| Crystal | Symmetry | Case | Functional | Remark | Result | experimental value |
|---|---|---|---|---|---|---|
| ScInN2 | P3m1 | - | AM05 | - | theoretical band gap 1.55 eV | - |
| Ba2RuNbO6 | P4/mmm | - | MACE-MPA-0 (machine-learned potential) | - | ΔH_f -2.45 eV per atom | - |
| VNbS2Se2 | P3m1 | - | PBE | - | magnetic moment per atom 0.15 μ_B/atom | - |
| rocksalt chromium nitride | Fm-3m | - | WC | not the ground state | average DOS within approximately ±0.2 eV of the Fermi level 1.148 states/eV per atom; average Fermi velocity 2.527 10⁵ m/s; spin polarization ratio near the Fermi energy 54.32 %; largest atomic spin magnetic moment 1.700 μB | ordered moment 2.4 μB (for Cr, in the orthorhombic phase below the Néel point, by neutron diffraction) |
| Ba2SnPbO6 | Fm-3m | (001) plane strained biaxially by +1% | PET-MAD-S 1.6+D3(BJ) (machine-learned potential) | - | atomic volume 15.1 Å³/atom | - |
| In5GaAs6 | P31m | - | r²SCAN | - | elastic-constant Debye temperature T_D 259.2 K | - |
| Hg2AsI | R3m | - | LDA | - | min. optical phonon freq. at Γ (imag. as negative) 18.82 cm^-1 | - |
| tungsten trisulfide | P6/mmm | - | GFN1-xTB (tight binding) | - | atomic volume 27.6 Å³/atom | - |
| CePdSn | F-43m | - | r2SCAN+rVV10 | - | ΔH_f -0.83 eV per atom | - |
| ScGaO3 | R32 | - | PBEsol | - | atomic volume 10.7 Å³/atom | - |
| B2 nitinol | Pm-3m | external pressure of 7.5 GPa | WC | - | atomic volume 12.6 Å³/atom | TiNi (P21/m) at ambient pressure: volume 13.73 Å³/atom (diffraction) |
| Ge7Si5 | Cm | -1.2% biaxial strain in the (001) plane | PBEsol | - | unit-cell parameter a 12.92 Å; cell parameter along the b axis 3.904 Å; cell parameter along the c axis 11.21 Å; calculated density 4.209 g/cm³; ⟨d_NN⟩ 2.373 Å; shortest bond length from Ge to its first coordination sphere 2.384 Å | - |
| Sr3MnGaO6 | C2/c | - | r²SCAN | - | magnetic moment per atom 0.00 μ_B/atom | - |
| Li2HfO3 | C2/m | +2% biaxial strain in the (001) plane | LDA | - | strain energy per atom 8.304 meV atom⁻¹; ⟨σ_∥⟩ (tension positive) 6.712 GPa | - |
| Ga2AlN3 | Cm | (001) plane strained biaxially by -0.75% | PBE | - | unit-cell parameter a 11.64 Å; cell parameter along the b axis 3.164 Å; cell parameter along the c axis 7.600 Å; calculated density 5.119 g/cm³; ⟨d_NN⟩ 1.923 Å; shortest bond length from Al to its first coordination sphere 1.896 Å | - |
| TaNb3O8 | P2/m | - | PBEsol | - | average DOS within approximately ±0.4 eV of the Fermi level 0.444 states/eV per atom | - |
| HfZr3O8 | Amm2 | - | vdW-DF-cx | doubtful | m_h* (harmonic average over directions) 1.570 m0 | - |
| In2GaAlN4 | Cm | - | HSE06@PBE | - | theoretical band gap 1.74 eV | - |
| HgTe | P63/mmc | - | PBEsol | - | ΔH_f -0.02 eV per atom | HgTe (cubic, F-43m): formation enthalpy -32.2 kJ/mol (298 K) |
| arsenic trioxide | Pccn | - | SCAN | doubtful: it includes the strain energy of another functional's geometry | ΔH_f -1.28 eV per atom | As4O6 (monoclinic, P21/c): formation enthalpy -312.8 kcal/mol (298 K) |
| rutile-type silica | - | - | r²SCAN | doubtful: it includes the strain energy of another functional's geometry | ΔH_f -2.88 eV per atom | formation enthalpy -874.4 kJ/mol (stishovite, 298 K) |
| Sc2InGaO6 | R3 | +0.5% biaxial strain in the (0001) plane | PBE | - | electron effective mass m* 0.43 m0 | - |
| BiAlO3 | P63/mmc | - | LDA | - | atomic volume 12.6 Å³/atom | - |
| CuZn2Mn9O16 | C2 | - | PBE+U | - | largest atomic spin magnetic moment 4.540 μB | - |